r2SCAN+rVV10 gives Cs2Li6HfTe6 [R-3] a volume of 33.8 Å³ per atom.
DFT (r2SCAN) predicts that thallium(I) metaborate [P41] has a volume of 16.1 Å³ per atom. Experimentally, TlBO2 (P41) has a volume of 15.91 Å³/atom (diffraction).
DFT (r2SCAN) predicts that Ge5As4 [P21/m] has a volume of 40.7 Å³ per atom.
DFT (r2SCAN) gives Mg2ReN3 [C2/m] a volume of 9.9 Å³ per atom.
DFT (r2SCAN) gives Li10Ba2Cu19 [P-6m2] a volume of 17.1 Å³ per atom.
r2SCAN+rVV10 predicts that AlSbTe3 [R3m] has a volume of 33.2 Å³ per atom.
DFT (r2SCAN) gives MgPdAu6 [I4/mmm] a volume of 17.0 Å³ per atom.
DFT (r2SCAN) predicts that OsIr3 [P63/mmc] has a volume of 14.2 Å³ per atom.
vdW-DF-cx gives stibnite-type BiSbSe3 a volume of 27.0 Å³ per atom.
r2SCAN+rVV10 gives R-diniobium pentoxide a volume of 13.9 Å³ per atom. In the lab, it shows a volume of 14.64 Å³/atom (diffraction).
DFT (r2SCAN) gives Co3Pt7Ga2 [Immm] a volume of 14.1 Å³ per atom.
DFT (r2SCAN) predicts that Sc2Fe3Co [P-43m] has a volume of 14.4 Å³ per atom.
r2SCAN+rVV10 gives NbReO6 [P21] a volume of 13.4 Å³ per atom.
r2SCANh predicts that PdTi3Sn12O32 [Fmmm] has a volume of 11.6 Å³ per atom.
r2SCAN+U predicts that zircon-type scandium orthovanadate has a volume of 11.7 Å³ per atom. Measurements on ScVO4 (I41/amd) find a volume of 11.72 Å³/atom (diffraction).
DFT (r2SCAN) predicts that filled skutterudite UFe4P12 has a volume of 13.7 Å³ per atom.